Crystal; Symmetry; Case; Theory; Remark; Result; observed
SnTe3(100) surface; P4/nmm; d_slab = 6.6 Å; PBEsol+D3; -; vacuum work function 4.31 eV; -
Sn2CdPbSe4; P2/m; -; HSE06; -; calculated E_gap (HOMO-LUMO) 0.000 eV; -
CrAsTe(100) surface; Pca21; d_slab = 12.6 Å; PET-OMat-S (machine-learned potential); -; surface energy per unit area 0.59 J m-2; -
Ta5Fe; P4/mmm; -; PBEsol+DMFT; -; "largest long-lived d-shell local moment in the paramagnetic state 0.454 μB; max. instantaneous d moment 1.830 μB; quasiparticle mass renormalisation 1.195"; -
Y4CuSn8; Pmm2; -; r2SCAN; -; "a 4.327 Å; lattice parameter b 4.398 Å; lattice parameter c 17.29 Å"; -
HfNiGe; P63mc; (10-10) surface, 7.0 Å film; PBEsol; -; vacuum work function 4.88 eV; -
CuAu-type BiLi; -; -; PBEsol; -; "a 3.331 Å; lattice parameter c 4.164 Å; theoretical density 7.762 g/cm3; mean nearest-neighbour (NN) spacing 3.143 Å; minimum atomic pair distance r_min 3.143 Å"; a = 3.37, c = 4.26 Å (α), density 7.43 g/cm³ (tetragonal, X-ray)
ScMg15; P-6m2; Li substitutional on Mg (site 3 of 5), 1-in-45 replacement; PBEsol; -; DOS near E_F (about ±0.4 eV) 0.494 states/eV per atom; -
SmCsS2; P63/mmc; -; LDA (VWN); -; "DOS near E_F (about ±0.4 eV) 2.090 states/eV per atom; spin polarisation of the electronic states near the Fermi level 99.80 %; maximum local spin moment 5.302 μB"; -
Zn4CdSSe4(100) surface; I-4m2; d_slab = 8.0 Å; HSE06; -; calculated min. direct gap 2.617 eV; -
SnTiO3; P-1; Ga substituting for Sn, 1 in 6; LDA; doubtful; calculated maximum bandgap in the neighbourhood of the Fermi energy 0.988 eV; undoped SnTiO3 (R-3): band gap 1.82 eV (powder, diffuse reflectance)
AuFr4Br3; Cmmm; neutral Br antisite on the Au site, 32-site supercell; r2SCAN+rVV10; -; "calculated maximum bandgap in the neighbourhood of the Fermi energy 3.555 eV; calculated E_gap (HOMO-LUMO) 3.555 eV"; -
Co2Fe(10-10) surface; P-3m1; d_slab = 10.2 Å; HSE06; -; magnetic moment per atom 2.35 μB per atom; -
Zn2RhIr2Y3Mg; Amm2; -; r2SCAN+SOC; -; DOS near E_F (about ±0.2 eV) 0.487 states/eV per atom; -
Ga2CuRh2MnTi2; P-4m2; neutral Mn antisite on the Rh site (8-fold site), 32-site supercell; r2SCAN; -; DOS near E_F (about ±0.4 eV) 0.415 states/eV per atom; -
RuCeSi3(100) surface; I4mm; d_slab = 10.4 Å; PET-OMat-S (machine-learned potential); -; surface energy per unit area 1.35 J m-2; -